Computed values

## TlLaI (space group R-3m)
DFT-r2SCAN results
average volume per atom: 38.7 Å³/atom

## K₂O₃Sn (space group Pnma)
DFT-r2SCAN results
average volume per atom: 17.4 Å³/atom
measured: volume 17.66 Å³/atom (diffraction)

## BaCe₄Rh₅ (space group P2₁/m), without spin polarization
DFT-PBE results
average volume per atom: 24.0 Å³/atom

## BrNa₃O antiperovskite
DFT-r2SCAN results
average volume per atom: 18.7 Å³/atom

## Os₂W (space group P2₁/m)
DFT-r2SCAN results
average volume per atom: 14.6 Å³/atom

## ThIr4B4 (space group P42/n)
DFT-r2SCAN results
average volume per atom: 13.1 Å³/atom

## Cl₃KSn (space group Cmc2₁)
DFT-r2SCAN results
average volume per atom: 30.4 Å³/atom

## ScTiCu4 (space group P4/mmm)
DFT-r2SCAN results
average volume per atom: 14.0 Å³/atom

## gamma-CuI (space group F-43m)
PBE0 results
average volume per atom: 28.2 Å³/atom
measured: volume 29.08 Å³/atom (diffraction)

## CsGaPt₅Te₂ (space group P4/mmm)
r2SCAN+rVV10 results
average volume per atom: 21.9 Å³/atom

## Ba3Zn6Si4TeO20 (space group C2/m)
DFT-r2SCAN results
average volume per atom: 13.2 Å³/atom

## rhombohedral In₂S₄Zn
r2SCAN+rVV10 results
average volume per atom: 22.7 Å³/atom
measured: volume 22.65 Å³/atom (diffraction)